Computed values

Crystal & Space group & System & experimental value & Theory & Remark & Result \\
\hline
cubic cadmium difluoride & - & (110) facet, 9.5 Å film & bulk CdF2 (Fm-3m): smallest direct gap = 8.7 eV & DFT-LDA & - & computed minimum direct band gap 2.830 eV \\
orthorhombic lithium gallium disulfide & - & (110) facet, 10.1 Å film & LiGaS2 (Pna21): optical gap = 4.02 eV (at 80 K, from a Tauc plot of absorption, on a single crystal) & HSE06@PBE & - & computed bandgap energy 3.0 eV \\
lithium zinc nitride & - & film with its surfaces parallel to the (110) planes, about 10 Å thick, with In for the outermost Li & - & rSCAN & - & ionization potential (IP) 4.4 eV \\
Sn$_{4}$Ge$_{2}$HfSiO$_{16}$ & Fmmm, no. 69 & - & - & DFT (PBE) & - & conduction-band effective mass 0.22 m0 \\
silver gallate & P3m1, no. 156 & (11-20) facet, 8.0 Å film & - & WC & doubtful: the cells may differ in a second way, such as a distortion that only some of them made, so their differences needn't come from the stated change & ionization potential (IP) 6.1 eV \\
GaIn$_{2}$Sb$_{3}$ & Pm, no. 6 & Sn atom occupying a Sb lattice site (site 2 of 6), 1 in 12 & - & DFT (PBEsol) & - & computed occupied-unoccupied gap 0.000 eV \\
InGaS2 & P3m1 & sheet, 1 layer & - & HSE06@PBE & doubtful & ionization potential (IP) 6.7 eV \\
Ba & Fm-3m & (111) surface, 14.3 Å film & - & MS2 & - & E$_{surf}$ 0.3 J/m2 \\
ZnMg$_{3}$Si$_{4}$N$_{8}$ & P1, no. 1 & - & - & PET-OMat-S (machine-learned potential) & - & bulk modulus B 171 GPa \\
ordered Sn$_{0.5}$Si$_{0.5}$O$_{2}$ & Pmn2$_{1}$, no. 31 & (100) facet, 5.9 Å film & - & r2SCAN meta-GGA & - & ionization potential (IP) 7.8 eV \\
chalcopyrite copper indium ditelluride & - & (110) facet, 6.7 Å film & bulk CuInTe2 (chalcopyrite, I-42d): band gap = 0.95 eV (298 K) & DFT (PBE) & - & computed bandgap energy 0.5 eV \\
calcite-type gallium orthoborate & - & - & - & HSE03 & - & computed max. energy gap near E$_{F}$ 5.921 eV; computed occupied-unoccupied gap 5.921 eV \\
Ga$_{2}$AsBi & R3m, no. 160 & - & - & DFT-LDA & - & lattice parameter along the a axis 4.190 Å; c-axis lattice parameter 20.70 Å \\
Heusler Co$_{2}$MnSi & - & neutral missing Mn atom, 32-atom cell, from the pure elements & - & DFT-LDA & - & E$_{form}$ 0.7 eV \\
ordered Mg$_{0.5}$Zn$_{0.5}$O & R-3m, no. 166 & (11-20) facet, 9.1 Å film & Mg0.5Zn0.5O (alloy, P63mc): band gap = 4.5 eV (film) & DFT-LDA & - & computed bandgap energy 0.9 eV \\
Pb$_{7}$S$_{6}$Se & R-3m, no. 166 & - & - & DFT (PBEsol) & - & computed occupied-unoccupied gap 0.192 eV \\
HfTi2N3 & P-3m1 & - & - & PET-MAD-S 1.6 (machine-learned potential) & - & cell volume per atom 10 Å³/atom \\
WSTe & P-3m1, no. 164 & two-dimensional crystal, 2 layers & - & HSE06@PBE & - & computed minimum direct band gap 2.230 eV \\
Pb$_{3}$C$_{2}$Ge & P3m1, no. 156 & - & - & WC & - & computed bandgap energy 0.0 eV \\
WMo & Cmme & (010) surface, 6.7 Å film & - & PET-OMat-S (machine-learned potential) & - & E$_{surf}$ 3.0 J/m2 \\
FeSi-type manganese silicide & - & (001) facet, 4.5 Å film & - & DFT (PBEsol) & doubtful: it includes the strain energy of another functional's geometry & E$_{surf}$ 2.4 J/m2 \\
Ni$_{2}$Pt$_{2}$CoMn$_{3}$ & C2/m, no. 12 & - & - & SevenNet-0 (machine-learned potential) & doubtful: it relaxed to a cell whose proportions differ from the given one's by over 8% & ΔE$_{f}$ -0.1 eV atom⁻¹ \\
alpha-anhydrous cadmium sulfate & Pmn2$_{1}$, no. 31 & neutral missing Cd atom, 24-atom cell & - & r²SCAN+D3(BJ) & - & total spin magnetic moment of the cell 2 Bohr magnetons; largest local magnetic moment (spin contribution) 0.299 Bohr magnetons \\
SnCuAg$_{2}$ & Pmm2, no. 25 & Ga atom occupying a Sn lattice site (site 1 of 2), 12.5% Ga & - & DFT (PBE) & - & lattice parameter along the a axis 4.677 Å; cell parameter along the b axis 6.010 Å; c-axis lattice parameter 5.028 Å; average distance from the impurity site to the 12 nearest atoms 2.860 Å; relative change in volume per atom -1.375 % \\
AlSc$_{2}$Y$_{3}$N$_{6}$ & P3m1, no. 156 & neutral Sc-on-Y antisite (site 2 of 3), 36-atom cell, from the pure elements & - & DFT (PBE) & - & E$_{form}$ -0.4 eV \\
ZnCdMg$_{2}$O$_{4}$ & R-3m, no. 166 & - & - & SevenNet-0 (machine-learned potential) & - & bulk modulus B 154 GPa \\
actinium(III) chloride & P6$_{3}$/m, no. 176 & Sr atom occupying an Ac lattice site, 25% Sr & - & r²SCANh & - & computed max. energy gap near E$_{F}$ 6.249 eV; computed occupied-unoccupied gap 0.000 eV \\
Sr2ZrTiO6 & I4/m & (100) surface, 8.4 Å film & - & DFT (PBE) & - & computed bandgap energy 3.0 eV \\
rhombohedral BiAlO3 & R3c & Pb substituting for Bi, 1 in 8 & - & MACE-MPA-0 (machine-learned potential) & - & ΔE$_{sub}$ 0.7 eV \\
VCr2O6 & P42/mnm & (001) surface, 17.1 Å film & - & DFT (PBEsol) & - & net spin moment 0.6 μ_B/atom \\
LuYF$_{6}$ & P2/m, no. 10 & Hf atom occupying an Y lattice site, 1 in 4 & - & DFT (PBE) & - & total spin magnetic moment of the cell 1 Bohr magnetons; largest local magnetic moment (spin contribution) 0.646 Bohr magnetons \\
Mg3Zn2CdTe6 & P31m & - & - & TPSS & - & orientationally averaged effective hole mass (harmonic average) 0.306 m0 \\